First-principles data

At the r2SCAN level, Fe_{Mg} in magnesium monoxide (MgO) shows a Q_Bader(Fe), q = +3 of 1.96 e, a Q_Bader(Fe), q = +1 of 1.81 e, a Q_Bader(Fe), q = 0 of 1.35 e and a Q_Bader(Fe), q = -1 of 0.73 e. According to r2SCAN + a Boltzmann size-effect model, Be2 Nb3 (P4/mbm) (averaged over orientations, single crystal with fully diffuse surfaces) (remark: not checked against measurements; its bulk resistivity comes from a calculation that missed its lab check) has a ρ(295 K) of a square wire, w = h = 5 nm of 60.3 μΩ·cm, a ρ(295 K) of a square wire, w = h = 10 nm of 50.6 μΩ·cm, a ρ(295 K) of a square wire, w = h = 20 nm of 46.0 μΩ·cm and a ρ(295 K) of a square wire, w = h = 50 nm of 43.4 μΩ·cm. According to ωB97M-V//ωB97X-D3(BJ), gaseous Ir(OH) (name: hydroxoiridium) (remark: not checked against measurements; a ground state's spin is unsure) has an EA (adiabatic) of 1.16 eV. At the RPBE-D3//r2SCAN+rVV10 level, HCOOH/Si(110):H, with each top-layer Si bonded to a single H (coverage 0.80 per nm², intact) (remark: not checked against measurements; at best metastable, as a reacted form is lower in r2SCAN+rVV10) shows an adsorbate binding energy Eb (more negative = stronger binding) of -0.19 eV. At the B3LYP-D4/C-PCM level, the aqueous cleavage of the Si-Si bond of Si(SiH3)2(OH)-SiH3 (a cluster model of silicon) by HF2⁻ (2 further explicit waters, etchant at 1 mol/L, associative path) (remark: this method missed its lab check) shows a G(top) − G(bottom) at 25 °C for the two points that set the ωB97M-V barrier of 92.6 kJ/mol. At the r2SCAN level, the B_{Ge}-Hᵢ complex in zinc-blende Si₀.₅Ge₀.₅ (an ordered alloy, charge 0, C3v symmetry, local vibrational mode: the 4th highest of 6, a bend or wag of H across its bonds to B and Si, 2-fold degenerate) shows a harmonic vibrational wavenumber of 463 cm⁻¹. At the HSE06//r2SCAN+rVV10 level, the removal of one surface atom as H2O(g) on OH-terminated amorphous InGaZnO₄ (restructured, HCl uptake of 6.9 molecules nm⁻²) (1.16 nm² cell) (remark: not checked against measurements; a rebuilt layer, which a real surface needn't reach; an upper bound; one patch of a glass that a learned potential made) shows an energy of removal at the most favourable site found, using surface ligands where any are needed of 0.66 eV. According to PBEsol on r2SCAN+rVV10 geometries, a free-standing (011) film of 6 cation layers cut from polar orthorhombic (Pca21) ZrO2 (polar axis c, with 3 H2O taken up on each face and 1 × (H⁺ taken off on the positive face and H⁺ added on the negative face) per 38 Å² cell) (remark: not checked against measurements; sensitive to the arrangement of H) has a vacuum level step across the film (positive-polarization side minus negative-polarization side) of 0.23 eV. At the r2SCAN level, Pca2₁ HfO₂ with 12.5% Tb on cation sites, compensated by vacancies on 3.12% of O sites (stress-free, one quasi-random Hf28Tb4O62 cell) (remark: not checked against measurements; 4f levels left out) shows a calculated energy gap (counting any defect levels) of 4.30 eV. At the RPBE//rev-vdW-DF2 level, breakdown of Al(CH₂CHCH₂)(C₂H₅) already adsorbed on Al/Co-terminated CoAl(110) into Al(CH₂CHCH₂)* and C₂H₅* shows an activation barrier relative to the adsorbed reactant of 1.22 eV. In the lab, LiIr (P-6m2) shows a = 2.649, c = 4.397 Å (diffraction). At the RPBE level, LiIr (P-6m2) shows a length of lattice vector a of 2.6804 Å and a c lattice constant of 4.4412 Å. According to r2SCAN-D4//ωB97X-D3(BJ), the gas-phase dissociative ionization e⁻ + LaCl2(OiPr) → LaCl2⁺ + OiPr + 2 e⁻ (remark: not checked against measurements) has a thermodynamic threshold energy at 0 K of 10.75 eV. According to transition-state theory on HSE06-D3(BJ)//r2SCAN+rVV10, the reaction [C2H3O2]* + Ru(acac)3 → acac* + [C2H3O2]Ru(acac)2 (Ru(acac)3 = tris(acetylacetonato)ruthenium) at a full inhibitor layer of acetic acid (bound by AcOH + NH2* → C2H3O2* + NH3; 4.3 per nm²), less one molecule per cell, on amorphous Si₃N₄ with 4.3 NH₂ and 4.3 NH per 100 Å² of surface (1.16 nm² cell, gas at 10 Pa) (remark: not checked against measurements; its edge-sharing tetrahedra may be unusually reactive; one patch of a glass that a learned potential made; the slab has a lower form; with estimated vibrations) has a log10 of the site-normalized net reaction rate in s⁻¹ at 150 °C, with competing channels neglected of -34.7, a log10 of the site-normalized net reaction rate in s⁻¹ at 250 °C, with competing channels neglected of -28.8 and a log10 of the site-normalized net reaction rate in s⁻¹ at 350 °C, with competing channels neglected of -24.8. According to RPBE//rev-vdW-DF2, the reaction CpH* → (Cp)* + H* on Si-terminated hexagonal MoSi2(10-11) (remark: not checked against measurements) has a ΔE of reaction with adsorbates at infinite separation of 0.34 eV. At the HSE06 on r2SCAN geometries level, an O atom (bonded to 1 In and 2 Ga; 3.38 Å from the defect) at interstitial H (charge +1; as a hydroxyl; nearest metals Zn at 2.4 Å, In at 2.5 Å, In at 2.8 Å, Ga at 2.9 Å and Zn at 2.9 Å) in non-crystalline In–Ga–Zn oxide with [In]:[Ga]:[Zn] = 1:3:2 (remark: such values missed their lab check; a learned potential made the glass) shows a ¹⁷O quadrupole coupling C_Q (eQV_zz/h) of -2.98 MHz. According to HSE06-D3(BJ)//r2SCAN+rVV10 with a CCSD(T) cluster correction, the etch step (*O)3SiH + HF(g) + H2O(g) → (*O)2SiHF + *OH + H2O(g) (HF breaking the Si-O back bond, with H2O as the proton's relay) on α-cristobalite SiO₂(101) surface with 4.9 single silanols/nm² (1.63 nm² cell) (remark: not checked against measurements; a better way to the gas may need less) has a desorption energy of the gas-phase product of 0.46 eV. At the HSE06 ΔSCF on r2SCAN+rVV10 geometries level, a Zr atom (bonded to 4 Cl, and to 3 N of the surface) of intact adsorbed ZrCl4 on AlN(0001) with 0.75 ML NH₂ and 0.25 ML NH₃ together capping every top Al atom (coverage 1.00 per nm²) (remark: its lab check passed, but had no case like this; the slab has an unscreened polarization field; the slab's own field lowers the top's lines by roughly 0.55 eV against the substrate's; its calibration, in a metal, may not carry over; less sure for a transition metal in a compound) shows a Zr 3d5/2 BE (vs. E_vac of the adsorbate-free surface, one-point calibration to experiment) of 185.41 eV. At the r2SCAN-D4/SMD//B3LYP-D4 level, the aqueous oxidation of the Si-Si bond of Si(OSiH3)(SiH3)(OH)-SiH3 (a cluster model of silicon with oxygen) by H2O2 (3 further explicit waters, etchant at 1 mol/L, multistep oxidation) (remark: this method missed its lab check) shows a free energy of the pre-reaction complex with respect to the isolated reactants at 25 °C of 18.8 kJ/mol, a free energy of activation from the separated reactants to the first transition state at 25 °C (Si–O bond formation with 3 hydrogen transfers) of 57.2 kJ/mol, a ΔG(separated reactants → intermediate adduct) at 25 °C of 61.7 kJ/mol, a TS2 free energy at 25 °C referenced to infinitely separated reactants (Si-O bond making, Si-Si and O-O bond breaking, 3 H transfers) of 53.0 kJ/mol and a ΔG of the product complex vs. separated reactants (25 °C) of -521.7 kJ/mol. According to HSE06, ZrO₂ (tetragonal, P42/nmc) with [Sr] = 6.25% of cation sites, compensating [V_O] = 3.12% of O sites and the dopants filling consecutive cation planes normal to the FE-phase b axis one by one (stress-free, Zr30Sr2O62 cell) (remark: the same calculation in r2SCAN+rVV10 missed its lab check) has a mean strain-clamped static permittivity, electronic plus ionic of 36.4, a smallest principal static relative permittivity, strain-clamped of 32.1, an intermediate principal component of the static permittivity tensor (clamped) of 38.3 and an ε_max^S (static, largest principal value) of 38.8. According to PBEsol, copper as a solute on the (110) face of wolfram (W) (Im3̄m) (unreconstructed, with the step along [1-11], on the vicinal (5 4 -1) surface with terraces 11.6 Å wide, one Cu per 8.2 Å of step, with Cu as an adatom on the terrace) has a z − z(unrelaxed terrace) of 1.81 Å and a shortest Cu-W interatomic distance of 2.50 Å. According to ωB97X-D3(BJ), gaseous GeMe3Cl⁺ (doublet, cation of: chlorotrimethylgermane) has a Hirshfeld spin pop. per CH3 ligand (max) of 0.66 and a spin population (Hirshfeld) of the chlorine atom of 0.08. According to rev-vdW-DF2, dissociation of adsorbed SiH₂Cl into SiH₂* and Cl* on Si-terminated NbSi₂(101̄2) has a Si-Cl bond length in the transition state (breaking bond) of 2.25 Å, a ν_imag of the transition state (magnitude, slab frozen) of 27 cm⁻¹, a net charge on the adsorbate at the saddle point (Bader partitioning) of -0.52 e and a ZPE correction to Ea,fwd of 0.02 eV. According to r2SCAN+rVV10, Pd substituting for Mo in free-standing monolayer 2H-MoS₂ (remark: such values missed their lab check) has a (−/0) charge transition level above the VBM of 1.32 eV, a (−/0) charge transition level below the CBM of 0.45 eV, a (0/-1) transition level referenced to vacuum of -4.84 eV, a (2−/−) charge transition level above the VBM of 2.37 eV, a (2−/−) charge transition level below the CBM of -0.60 eV and a (-1/-2) transition level referenced to vacuum of -3.79 eV. According to RPBE, Ru(0001) with Sb in a quarter of its top layer (remark: the added element's arrangement is assumed) has a WF of 4.33 eV. According to r2SCAN-D4//ωB97X-D3(BJ), the gas-phase dissociative electron attachment e⁻ + SnH3(NHMe) → SnH3 + NHMe⁻ (remark: not checked against measurements) has a thermodynamic threshold energy at 0 K of 2.29 eV. According to binary-encounter-Bethe (BEB) theory on Hartree-Fock orbitals with an ωB97M-V threshold, gaseous SbF5 (name: antimony pentafluoride) (remark: not checked against measurements; its ionization threshold is unsure) has a rate coefficient for ionization by electron impact (Maxwell–Boltzmann distribution, k_BT_e = 2 eV) of 5.3e-18 m³/s, a rate coefficient for ionization by electron impact (Maxwell–Boltzmann distribution, k_BT_e = 3 eV) of 1.4e-16 m³/s, a rate coefficient for ionization by electron impact (Maxwell–Boltzmann distribution, k_BT_e = 5 eV) of 2.2e-15 m³/s and a rate coefficient for ionization by electron impact (Maxwell–Boltzmann distribution, k_BT_e = 10 eV) of 2.3e-14 m³/s. According to DLPNO-CCSD(T)/CBS//B3LYP-D4 plus ωB97M-V/SMD solvation, the aq. reaction producing HF + Si(OH)(OSiH₃)₃ from SiF(OSiH₃)₃ + H₂O (undissociated molecules at 1 mol/L in pure water, no explicit solvent) (remark: checked against only a few measurements; the continuum hydrates HF too weakly) has a ΔG at 25 °C of 33.7 kJ/mol. At the PBEsol (partly with r2SCAN force constants) + T-matrix and Boltzmann transport level, Ge_{As} in cubic boron monoarsenide (F4̄3m) (charge -1, no free-carrier scattering, 1e20 defects/cm³) (remark: the same calculation in r2SCAN missed its lab check on dopants that give free carriers; the change in the bonds probably reaches beyond the atoms calculated) shows an average phonon-defect scattering rate at 1.5 THz due to force-constant changes only of 0.0043 ns⁻¹, an average phonon-defect scattering rate at 2 THz due to force-constant changes only of 0.014 ns⁻¹, an average phonon-defect scattering rate at 3 THz due to force-constant changes only of 0.12 ns⁻¹, an average phonon-defect scattering rate at 4 THz due to force-constant changes only of 1.9 ns⁻¹, an average phonon-defect scattering rate at 6 THz due to force-constant changes only of 5.1 ns⁻¹ and an average phonon-defect scattering rate at 8 THz due to force-constant changes only of 4.4 ns⁻¹. According to r2SCAN, an In atom (bonded to 5 O; 3.50 Å from the defect) at an O vacancy holding two H (charge 0; as two H on metals; the missing O was bonded to 2 In and 2 Zn; nearest metals Zn at 2.0 Å, In at 2.1 Å, In at 2.2 Å, Zn at 2.5 Å and Zn at 3.4 Å) in non-crystalline In–Ga–Zn oxide with [In]:[Ga]:[Zn] = 2:1:1 (remark: not checked against measurements; a learned potential made the glass; with the core hole its sign may differ) has an In 1s binding energy shift in the initial-state approximation, relative to the In mean in the pristine film of 0.42 eV and an initial-state indium 1s core-electron binding energy minus that of the same atom without the defect of 0.09 eV. At the PBE0-D3(BJ)//ωB97X-D3(BJ) level, the electron-induced loss of a singly charged oxygen cation from gas-phase AlOCl₂ leaving neutral AlCl₂ and 2 free electrons (remark: not checked against measurements) shows a thermodynamic threshold energy at 0 K of 18.24 eV. According to HSE06 on r2SCAN geometries, an O atom (bonded to 3 Ga; 3.94 Å from the defect) at interstitial H (charge -1; as a hydroxyl; nearest metals Ga at 2.4 Å, Ga at 2.7 Å, Ga at 3.6 Å, Ga at 3.7 Å and Ga at 3.7 Å) in amorphous Ga₂O₃ (remark: such values missed their lab check; a learned potential made the glass; metals trap two of the electrons, and in HSE06 such forms are almost never as stable as charge +1) has a ¹⁷O quadrupole coupling C_Q (eQV_zz/h) of 5.88 MHz. At the rev-vdW-DF2 level, the reaction CH2C(C)CH2* → CH2CC* + CH2* on Al-terminated RuAl(100) (remark: this method missed its lab check) shows an activation barrier relative to the adsorbed reactant of 2.24 eV.